Computed values

high-temperature clinoenstatite (MgSiO3) (C2/c), -0.5% [100] uniaxial strain
functional: PBE
lowest optical phonon frequency at Γ (imaginary shown as negative): 115.2 cm^-1
⟨ε∞⟩: 2.782
n∞ (orientational average): 1.668
measured: unstrained MgSiO3 (Pbca): electronic permittivity 2.66 (along c, 60 K, polarised infrared reflectance); unstrained MgSiO3 (clinoenstatite): refractive index 1.654 (at 589 nm, single value for biaxial crystal)

Ge2WCrTe6, 2D sheet
functional: PW91
electronic density of states near the Fermi level (within about 0.2 eV): 0.765 states/eV per atom
spin polarisation of the electronic states near the Fermi level: -4.41 %
maximum site-projected spin moment: 2.908 Bohr magnetons

ordered AlAs0.5Sb0.5 (Pmn21), uniaxial ε_[010] = -4.5%, ε⊥ = 0
functional: HSE06
computed minimum direct band gap: 1.430 eV

GdPd3 (Pm-3m)
functional: r²SCAN
average vF: 5.753 10⁵ m/s
maximum site-projected spin moment: 6.821 Bohr magnetons

NaNbO3 (R3m), +1.5% equibiaxial strain in (0001)
functional: PW91
E_strain: 4.641 meV per atom
mean in-plane normal stress in the tension-positive convention: 3.811 GPa

Hf2NiCu (Amm2)
functional: PET-OMat-S (machine-learned potential)
cell volume per atom: 16.6 Å³/atom

beta-tin Si (I41/amd)
functional: GFN1-xTB (tight binding)
remark: without LO-TO splitting
top zone-centre optical mode: 298 cm^-1
measured: Si (diamond, Fd-3m): highest zone-centre phonon 520.2 cm⁻¹ (single crystal, 298 K, Raman scattering)

CsRbHfF6 (P3m1), +3% uniaxial strain along [11-20]
functional: PBE
cell volume per atom: 20.1 Å³/atom

LaYAl2O6 (R32), +1.2% uniaxial strain along [11-20]
functional: r²SCAN
remark: without LO-TO splitting
top zone-centre optical mode: 759 cm^-1

PdNiAgIn2 (P3m1)
functional: PBEsol
a-axis length: 4.353 Å
lattice parameter c: 5.397 Å
calculated density: 9.424 g/cm³
mean nearest-neighbor separation: 2.625 Å
shortest Pd nearest-neighbour distance: 2.687 Å
longest Pd–X distance (X = first-shell neighbor): 2.897 Å

VTa2NbN4 (P3m1)
functional: LDA
electronic density of states near the Fermi level (within about 0.2 eV): 0.347 states/eV per atom

ScTaO4 (P-4m2)
functional: r²SCAN
formation enthalpy: -3.34 eV per atom

ZrSi4GeN8 (I-4), +1.6% equibiaxial strain in (001)
functional: r²SCAN
a-axis length: 6.860 Å
lattice parameter c: 6.422 Å
calculated density: 4.267 g/cm³
mean nearest-neighbor separation: 1.769 Å
shortest Ge nearest-neighbour distance: 1.915 Å
longest Ge–X distance (X = first-shell neighbor): 1.915 Å

HfPtS4 (P2/m)
functional: HSEsol
computed electronic band gap: 1.40 eV

In2Ga2AlP5 (Cm), +1% biaxial strain in the (010) plane
functional: PBEsol
hole effective mass (harmonic mean over directions): 0.211 m_e
E_strain: 2.078 meV per atom
mean in-plane normal stress in the tension-positive convention: 1.563 GPa

alpha-quartz SiO2
functional: SevenNet-l3i5 (machine-learned potential)
cell volume per atom: 13.4 Å³/atom
measured: volume 12.55 Å³/atom (diffraction)

Fe2InP (P21), -2.4% (100) biaxial strain, out-of-plane dimension fixed
functional: PBEsol
mean nearest-neighbor separation: 2.257 Å
shortest Fe nearest-neighbour distance: 2.150 Å
longest Fe–X distance (X = first-shell neighbor): 2.258 Å

Al2InN3 (Immm)
functional: PBEsol
remark: doubtful: it includes the strain energy of another functional's geometry
formation enthalpy: -0.67 eV per atom

PtPd2Cd (C2/m)
functional: PET-MAD-S 1.6 (machine-learned potential)
G_Hill: 44.65 GPa
Hill-averaged Young's modulus: 122.5 GPa
ν (Hill average): 0.372
isotropic aggregate VP: 4.028 km s⁻¹
S-wave velocity of the polycrystalline material: 1.819 km s⁻¹
θD^el: 242.3 K

WGe2 (I4/mmm)
functional: PBEsol
electronic density of states near the Fermi level (within about 0.2 eV): 0.279 states/eV per atom
average vF: 4.681 10⁵ m/s

Ca2CuO2Cl2 (I4/mmm), +2.4% biaxial strain in the (001) plane
functional: PBEsol
electronic density of states near the Fermi level (within about 0.2 eV): 0.146 states/eV per atom
E_strain: 10.70 meV per atom
mean in-plane normal stress in the tension-positive convention: 4.536 GPa

Ag2GeO3 (Cmc21)
functional: revTPSS
remark: doubtful: it includes the strain energy of another functional's geometry
formation enthalpy: -0.79 eV per atom

CdSnO3 (C2/m), -2% equibiaxial strain in (001)
functional: PBE
computed minimum direct band gap: 0.611 eV
measured: unstrained CdSnO3 (Pnma): optical gap 3.0 eV (at an unstated temperature)

Se (P3121), +2% (0001) biaxial strain, out-of-plane dimension fixed
functional: vdW-DF2
E_strain: 2.277 meV per atom
mean in-plane normal stress in the tension-positive convention: 0.557 GPa